Simulation summary

Task: estimate the MACE-MPA-0 (machine-learned potential) result for VO2 (P21/c, monoclinic).
Answer: average volume per atom 10 Å³/atom
Measurements on it find a volume of 9.79 Å³/atom (diffraction).

Q: What does PET-OMat-S (machine-learned potential) give for Pt2Si (Fm-3m) (remark: without LO-TO splitting)?
A: The highest Γ-point phonon frequency is 314 cm⁻¹.

Q: What does r2SCAN meta-GGA give for Nb2VMo (P4/mmm, tetragonal)?
A: The average volume per atom is 16 Å³/atom.

Task: estimate the mTASK result for Fr4Mg2TeSe3 (Cm).
Answer: average electron effective mass 0.29 mₑ

Q: What does PET-MAD-S 1.6 (machine-learned potential) give for Sc2AuSi3 (P-6m2, hexagonal) (remark: doubtful: it relaxed to a cell whose proportions differ from the given one's by over 8%)?
A: The formation energy from the elements is -0.6 eV per atom.

Task: estimate the HSE06 hybrid DFT result for TaRu (Cmcm, orthorhombic).
Answer: formation energy from the elements -0.4 eV per atom

Q: What does HSE06 hybrid DFT give for Ca4Sb2S (I4/mmm, tetragonal)?
A: The computed direct band gap is 1.804 eV and the harmonic average of the effective mass of holes over crystal directions is 0.311 mₑ.

Task: estimate the HSE06 hybrid DFT result for SrCa3Ir2Ag2N2 (Fmmm, orthorhombic).
Answer: average volume per atom 20 Å³/atom

Task: estimate the PBEsol+D3 result for LaFCl2 (R3m, rhombohedral) ([1-100] axis strained uniaxially by +1.5%) (remark: doubtful: it relaxed to a cell whose proportions differ from the given one's by over 8%).
Answer: harmonic average of the effective mass of holes over crystal directions 0.931 mₑ, total energy per atom referenced to zero strain 1.306 meV atom⁻¹ and uniaxial stress (tension positive) 1.275 GPa

Task: estimate the OFR2 result for Ba2Pd3SiZn4 (C222, orthorhombic).
Answer: density of electronic states g(E) within roughly 0.2 eV on either side of the Fermi level 0.363 states/eV per atom

Task: estimate the LDA+U result for CrAsSe (Pca21) (spins up-up-down-down).
Answer: computed electronic band gap 0.8 eV

Task: estimate the r2SCAN meta-GGA result for SrNb2O6 (Pmma).
Answer: mass density 5.021 g/cc, avg. NN distance rNN 2.034 Å, length of lattice vector a 10.44 Å, b-axis lattice constant 3.869 Å, c-axis length 6.050 Å and average nearest-neighbor distance at the 6-coordinate Sr site 2.716 Å
As measured, SrNb2O6 (monoclinic, P21/c) has a density of 5.11 g/cm³ (298 K).

Task: estimate the SCAN result for In2CN2O2 (P63/mmc).
Answer: average electron effective mass 0.41 mₑ

Task: estimate the DFT-LDA result for AuHgGa2 (Cmcm).
Answer: density of electronic states g(E) within roughly 0.2 eV on either side of the Fermi level 0.357 states/eV per atom

Task: estimate the r2SCAN meta-GGA result for Nb7Ni (R-3m, rhombohedral) (ε = +1% along [11-20], all other strain components zero).
Answer: density of electronic states g(E) within roughly 0.4 eV on either side of the Fermi level 0.952 states/eV per atom, total energy per atom referenced to zero strain 1.227 meV atom⁻¹ and uniaxial stress (tension positive) 2.308 GPa

Q: What does rev-vdW-DF2 give for AsSe (P21/c) (at 6 GPa)?
A: The average volume per atom is 22 Å³/atom.
When AsSe (P21/c) at ambient pressure is measured, the volume is 26.63 Å³/atom (diffraction).

Task: estimate the r2SCAN meta-GGA result for BiO2 (Fm-3m).
Answer: formation energy from the elements -1.0 eV per atom

Task: estimate the N12-SX result for VSnIrS6 (Cm, monoclinic).
Answer: computed electronic band gap 0.9 eV

Q: What does r2SCAN meta-GGA give for W5Mo4 (I4/mmm, tetragonal) ([110] axis strained uniaxially by +1.5%)?
A: The strain averaged over the two transverse directions is -0.425 %.

Task: estimate the SOGGA result for Ta3NbO6 (P-1, triclinic) ([100] axis strained uniaxially by +2.4%).
Answer: computed direct band gap 0.612 eV

Task: estimate the DFT-LDA result for Pt3Nb2S8 (P-3m1) (remark: doubtful: it includes the strain energy of another functional's geometry).
Answer: formation energy from the elements -0.7 eV per atom

Task: estimate the PET-OMAD-S (machine-learned potential) result for PtF4 (I41md) (-0.75% uniaxial strain along [110]).
Answer: average volume per atom 13 Å³/atom
Experiment gives unstrained PtF4 (Fdd2) a volume of 12.71 Å³/atom (293 K, diffraction).

Q: What does MS-PBEl give for NaCrF6 (Fm-3m, cubic)?
A: The magnetic moment per atom is 0.1 μB per atom.

Q: What does r2SCAN meta-GGA give for TaMnNi2 (P4/mmm, tetragonal)?
A: The polycrystalline longitudinal elastic wave velocity vl is 5.379 km/s, the vt (polycrystal) is 2.976 km/s and the Debye temperature from elastic constants is 425.5 K.